| compound | symmetry | system | method | remark | result | experimental value |
|---|---|---|---|---|---|---|
| monoclinic Cd2Si2SbPAs2 | C2 | - | EV93 | - | computed electronic band gap 0.99 eV | - |
| orthorhombic HfZrTi6N8 | Fmmm | +3% shear, axes [100] and [010] | GGA-PBEsol | - | DOS within ~0.4 eV of EF 0.394 states/eV per atom; E(ε) − E(0) 4.426 meV per atom; shear stress 4.764 GPa | - |
| monoclinic C28H22O2S4 | P21/c | under 1 GPa | HSE06+D3(BJ) | doubtful: the cell isn't fully relaxed | conduction-band effective mass 2.34 m0 | - |
| trigonal CaMn2Sb2 | P-3m1 | - | LDA (VWN) | not the ground state | magnetization M 1.13 μB per atom | - |
| monoclinic HfZrSeO5 | Pm | -1.5% uniaxial strain parallel to [010] | rev-vdW-DF2 | - | average volume per atom 13.4 A^3/atom | - |
| monoclinic KH2PO3S | Cm | (001) plane strained biaxially by +3%, remaining dimensions unchanged | vdW-DF | doubtful | hole conductivity effective mass (directional harmonic mean) 8.617 m0 | - |
| tetragonal CdSnP2 (cadmium tin phosphide) | P-4m2 | - | SevenNet-0 (machine-learned potential) | - | ΔE vs. I-42d order 7.564 meV per atom | - |
| monoclinic Ca2Ti2SnO8 | C2/m | +3% uniaxial strain parallel to [001] | HSE06 | - | average volume per atom 13.0 A^3/atom | - |
| tetragonal ZrTe3 (zirconium tritelluride) | P4/mmm | - | LDA | - | average volume per atom 27.0 A^3/atom | ZrTe3 (P21/m): volume = 28.95 Å³/atom (293 K, diffraction) |
| rhombohedral AgCu2Sn4 | R-3m | - | r²SCAN | - | a 4.367 Å; cell parameter along the c axis 27.16 Å; crystallographic density Dx 7.884 g/cm³; average nearest-neighbor distance ⟨dNN⟩ 2.712 Å | - |
| rhombohedral ScInGaAlSe6 | R3 | - | SevenNet-0+D3(BJ) (machine-learned potential) | - | shear modulus (VRH average) 9.48 GPa; VRH Young's modulus 26.36 GPa; second-order elastic constant C11 73.63 GPa; second-order elastic constant C12 45.74 GPa; second-order elastic constant C13 22.08 GPa; second-order elastic constant C33 49.36 GPa | - |
| tetragonal Sn2GeSiO8 | I-4 | in the unit cell of Ti2GeSiO8 | GGA-PBEsol | - | conduction-band effective mass 0.27 m0 | - |
| rhombohedral Sc5SeP4 | R-3m | - | MACE-MPA-0 (machine-learned potential) | - | softest optical mode frequency at q = 0 (negative if unstable) 91.27 cm^-1 | - |
| rhombohedral InSbF6 | R-3 | in the unit cell of InAsF6 | r²SCAN | doubtful | hole conductivity effective mass (directional harmonic mean) 4.816 m0 | - |
| monoclinic Ba2Zn2Pb | C2/c | - | PET-OMAD-S (machine-learned potential) | - | softest optical mode frequency at q = 0 (negative if unstable) 38.60 cm^-1 | - |
| trigonal Ba3SrGe2O6 | P-3m1 | -2% (10-10) biaxial strain | HSE06 | doubtful | conduction-band effective mass 1.16 m0 | - |
| Ag3InSnBi | R3 | - | r²SCAN | doubtful | DOS within ~0.2 eV of EF 0.285 states/eV per atom | - |
| tetragonal Ti6CoPd | I4/mmm | - | SevenNet-l3i5 (machine-learned potential) | doubtful: it relaxed to a cell whose proportions differ from the given one's by over 8% | average volume per atom 15.6 A^3/atom | - |
| orthorhombic Mg2Zn3S2Se3 | Imm2 | - | B3LYP | - | computed electronic band gap 3.13 eV | - |
| tetragonal La2HfRh4Ge3 | P-4m2 | - | r²SCAN | - | a 4.203 Å; cell parameter along the c axis 10.86 Å; crystallographic density Dx 9.398 g/cm³; average nearest-neighbor distance ⟨dNN⟩ 2.670 Å; shortest bond length from Hf to its first coordination sphere 2.626 Å; first-shell Hf bond distance (max.) 2.626 Å | - |
| In3Al2As2Sb3 | Cm | -2% biaxial strain in the (001) plane | HSE06 | - | a 14.26 Å; b 4.297 Å; cell parameter along the c axis 10.80 Å; crystallographic density Dx 5.203 g/cm³; average nearest-neighbor distance ⟨dNN⟩ 2.586 Å; shortest bond length from As to its first coordination sphere 2.455 Å | - |
| hexagonal Ta2GaSi | P63/mmc | - | r²SCAN | - | E_form -0.06 eV per atom | - |
| monoclinic Bi2ScS4Cl | C2/m | - | LAK | doubtful: the result may have an error that comes from the set-up or the analysis | conduction-band effective mass 0.47 m0 | - |
| rhombohedral CdGe3Se2Te2 | R3m | - | mBEEF | - | hole conductivity effective mass (directional harmonic mean) 0.271 m0 | - |